Computed values

PET-OMat-S (machine-learned potential) predicts that Ru4Ge3Pb (space group R3) has a frequency of the lowest Γ-point optical mode (negative values denote imaginary frequencies) of 83.38 cm-1.

HSE06@PBE predicts that ilmenite-type LiTaO3 (space group R-3) (+1.8% shear strain between [11-20] and [0001]) has a calculated electronic band gap of 6.28 eV. When unstrained LiTaO3 (R3c) is measured, the band gap is 4.7 eV.

Stillinger-Weber (force field) gives ordered Zn$_{0.5}$Hg$_{0.5}$S (space group P3m1) a compression modulus of 87 GPa.

PBEsol+SOC gives half-Heusler titanium cobalt antimonide a calculated electronic band gap of 1.09 eV.

PBE gives Cu$_{2}$GeO$_{2}$ (space group C2/c) (remark: doubtful) a hole effective mass m$_{h}$* harmonically averaged over directions of 1.428 m₀.

HSE06@PBE predicts that CuPt-ordered InGaP2 (space group R3m) (+0.75% biaxial strain in the (0001) plane) has a calculated minimum direct band gap of 1.166 eV. Measurements on unstrained Ga0.5In0.5P (CuPt-ordered, R3m) find a band gap of 1.85 eV (298 K, ordered alloy, smallest gap observed).

PBEsol gives NbTaMgO$_{6}$ (space group P$\bar{4}$2$_{1}$m) (+1.5% (100) biaxial strain) a hole effective mass m$_{h}$* harmonically averaged over directions of 2.038 m₀, an E$_{strained}$ − E$_{unstrained}$ of 4.445 meV per atom and an average of the two in-plane principal stresses (tension taken as positive) of 4.151 GPa.

PBE predicts that zinc-blende ZnSe (space group F$\bar{4}$3m) has a VRH shear modulus G of 27.42 GPa, a Young's modulus (Voigt–Reuss–Hill average) of 70.96 GPa, a Poisson's ratio (Hill) of 0.294, a longitudinal wave speed c$_{L}$ in a polycrystal of 4.294 km s⁻¹, a S-wave velocity of the polycrystalline material of 2.320 km s⁻¹ and a Debye temperature derived from elastic moduli of 269.0 K. Experiment gives it a shear modulus of 29.1 GPa, a Young's modulus of 67.2 GPa (cubic), a Poisson's ratio of 0.28 (polycrystal, CVD), a longitudinal speed of sound of 4.27 km/s (298 K), a transverse speed of sound of 2.46 km/s and a Debye temperature of 276 K (calorimetric, T→0 limit from published cryogenic heat capacities).

PBEsol predicts that KAgB2H8 (space group P3m1) has a calculated minimum direct band gap of 3.187 eV.

PBE predicts that Fe$_{3}$Mn (space group Pm$\bar{3}$m) (+0.5% (001) biaxial strain) (remark: doubtful; without LO-TO splitting) has a highest phonon wavenumber at q = 0 (without LO–TO splitting) of 205 cm-1.

PBEsol predicts that ordered AlP$_{0.25}$As$_{0.5}$Sb$_{0.25}$ (space group Pmm2) (under biaxial strain of +3% in the (001) plane, other dimensions fixed) has a CBM effective mass of 0.20 m₀.

PBEsol predicts that ordered Ga$_{0.5}$Al$_{0.5}$As$_{0.25}$Sb$_{0.75}$ (space group R3m) (-0.75% [0001] uniaxial strain) has an average volume per atom of 27.1 A^3/atom.

PET-OMat-S (machine-learned potential) gives Ru$_{3}$LuB$_{2}$ (space group P6/mmm) (under biaxial strain of +3% in the (0001) plane, other dimensions fixed) an E$_{strained}$ − E$_{unstrained}$ of 34.84 meV per atom and an average of the two in-plane principal stresses (tension taken as positive) of 13.29 GPa.

PBE gives ordered ZnSn$_{0.5}$Ge$_{0.5}$O$_{3}$ (space group R3) (under biaxial strain of +1.5% in the (10$\bar{1}$0) plane, other dimensions fixed) (remark: doubtful) a hole effective mass m$_{h}$* harmonically averaged over directions of 2.726 m₀.

SevenNet-l3i5 (machine-learned potential) predicts that ordered In$_{0.5}$Ga$_{0.5}$Sb (space group P3m1) has a frequency of the lowest Γ-point optical mode (negative values denote imaginary frequencies) of 25.56 cm-1.

PBE gives Cd$_{4}$TiCaSb$_{4}$ (space group P2/m) (-2.4% [010] uniaxial strain) a mean density of states in a window of roughly ±0.2 eV centred on E$_{F}$ of 0.369 states/eV per atom, a spin polarisation in the vicinity of the Fermi level of 81.73 % and a maximum spin magnetic moment on a single atom of 1.868 Bohr magnetons.